Calculated properties

antifluorite Na<sub>2</sub>S (Fm-3m) by PBEsol -> lattice constant a 6.504 Å [observed: a = 6.526 Å (antifluorite)]
orthorhombic MnTbO<sub>3</sub> by r²SCANh -> lattice constant a 5.845 Å, lattice constant b 7.350 Å, lattice constant c 5.268 Å [observed: a = 5.838 Å (295 K, neutron diffraction, on the paper's own axes)]
HgTlCl<sub>3</sub> (Pnma) by vdW-DF-cx -> lattice constant a 8.967 Å, lattice constant b 4.291 Å, lattice constant c 14.047 Å [observed: a = 9.16, b = 4.355, c = 14.04 Å (powder X-ray diffraction, on the paper's own axes)]
pyrite FeS<sub>2</sub> by AM05 -> lattice constant a 5.314 Å [observed: a = 5.415 Å (pyrite)]
Co<sub>2</sub>Sr<sub>2</sub>O<sub>5</sub> (Ima2) by vdW-DF3-opt2 -> lattice constant a 16.187 Å, lattice constant b 5.378 Å, lattice constant c 5.315 Å [observed: a = 5.47, b = 5.574, c = 15.745 Å (brownmillerite, on the paper's own axes)]
Al<sub>2</sub>MnO<sub>4</sub> spinel (Fd-3m) by r²SCAN+U -> lattice constant a 8.209 Å [observed: a = 8.269 Å (spinel)]
MoOCl<sub>2</sub> (C2/m) by HSE06 -> lattice constant a 14.915 Å, lattice constant b 3.754 Å, lattice constant c 6.591 Å, cell angle β 104.69 degrees [observed: a = 12.721, b = 3.755, c = 6.524 Å (monoclinic NbOCl2-type layered, on the paper's own axes)]
Ga<sub>3</sub>CuK<sub>2</sub>Se<sub>6</sub> (C2/c) by PBE -> lattice constant a 11.197 Å, lattice constant b 11.228 Å, lattice constant c 21.125 Å, cell angle β 97.69 degrees